| Formula | Symmetry | observed | Functional | Remark | Result |
|---|---|---|---|---|---|
| alpha-AlO(OH) | - | - | r²SCAN+D4 | - | C33 266 GPa; C44 101 GPa; C66 135 GPa |
| rock-salt YbS | Fm-3m | zone-centre TO phonon 203 cm⁻¹ (77 K, IR) | LDA | - | Γ-point TO mode frequency 254 cm⁻¹ |
| chalcopyrite-type ZnGeP2 | - | - | HSEsol | - | C33 141 GPa; C44 71.7 GPa; C66 70.2 GPa |
| trigonal Se | - | volume 26.10 Å³/atom (diffraction) | BLYP | it relaxed far from the starting structure | average volume per atom 118.7 Å^3/atom |
| defect chalcopyrite HgIn2Se4 | - | volume 28.00 Å³/atom (diffraction) | MS2 | - | average volume per atom 29.1 Å^3/atom |
| K2ZnSn2Se6 | P4/ncc | - | BLYP | it relaxed far from the starting structure | E_form -0.75 eV/atom |
| Pb2(VO)3(SeO3)5 | Pnma | a = 17.013, b = 10.71, c = 9.059 Å (293 K, diffraction, on the paper's own axes) | RPBE | it relaxed far from the starting structure | a-axis lattice constant 18.594 Å; unit-cell edge length b 11.047 Å; cell length c 9.312 Å |
| galenobismutite (PbBi2S4) | - | bulk modulus 51 GPa (galenobismutite, single crystal, third-order Birch-Murnaghan fit to 20.9 GPa, X-ray diffraction under pressure) | B3LYP, Reuss's bound, as under hydrostatic pressure | it relaxed far from the starting structure | bulk modulus B 20 GPa |